Computed values

r²SCAN+SOC predicts that a germanium atom occupying a boron lattice site (GeB) (site 2 of 2) in InB4Sb5 (Cm, #8) (substituted fraction x = 1/12) has a density of states within about 0.4 eV of the Fermi level of 0.151 states/eV per atom.

DFT (PBEsol) predicts that the (100) surface of NbHfLaN3 (P21/m, #11) (16.7 Å thick film) has a surface energy of 2.27 J/m2.

r²SCAN+rVV10+SOC predicts that a neutral Pb vacancy (site 3 of 4) in Pb8S4Se3Te (P-1) (32-atom cell, from the pure elements) (remark: doubtful: it includes the strain energy of another functional's geometry) has a defect formation energy of 2.38 eV.

Measurements on bulk RuSb (Pnma) find a band gap of 0 eV (a metal, no gap). hybrid DFT (HSE06) gives the (010) surface of RuSb (Pnma, #62) (5.7 Å thick film) a calculated band gap of 0.00 eV.